Computed values

According to PET-OMAD-S (machine-learned potential), shandite-type Pb₂Rh₃S₂ (under biaxial strain of +1.6% in the (0001) plane) has a mean atomic volume of 18.8 Å³ per atom.
According to r2SCAN meta-GGA, FMg₆NSi₂ in Fm-3m (under biaxial strain of -1.6% in the (111) plane) has a mean atomic volume of 15.1 Å³ per atom.
According to r2SCAN meta-GGA, Fe₂GeMn₂Sc₄Si₃ in Pm (under biaxial strain of +1.5% in the (010) plane) has a mean atomic volume of 16.6 Å³ per atom.
At the DFT (PBEsol) level, Cr₃Rh₇ in C2/m (remark: not the ground state) shows a mean atomic volume of 13.0 Å³ per atom.
According to DFT (PBEsol), S₃SeSn₄ in Pm (under biaxial strain of -3.6% in the (010) plane) has a mean atomic volume of 22.7 Å³ per atom.
According to r2SCAN+D3(BJ), AsCl₂FO in P2₁/c has a mean atomic volume of 22.3 Å³ per atom.
As measured, HgGa2S4 (I-4) has a volume of 22.21 Å³/atom (diffraction). At the MACE-MPA-0 (machine-learned potential) level, defect chalcopyrite mercury thiogallate shows a mean atomic volume of 23.9 Å³ per atom.
According to r2SCAN+rVV10, Br₁₂OsS₂ in C2/m (at 1.5 GPa) has a mean atomic volume of 28.3 Å³ per atom.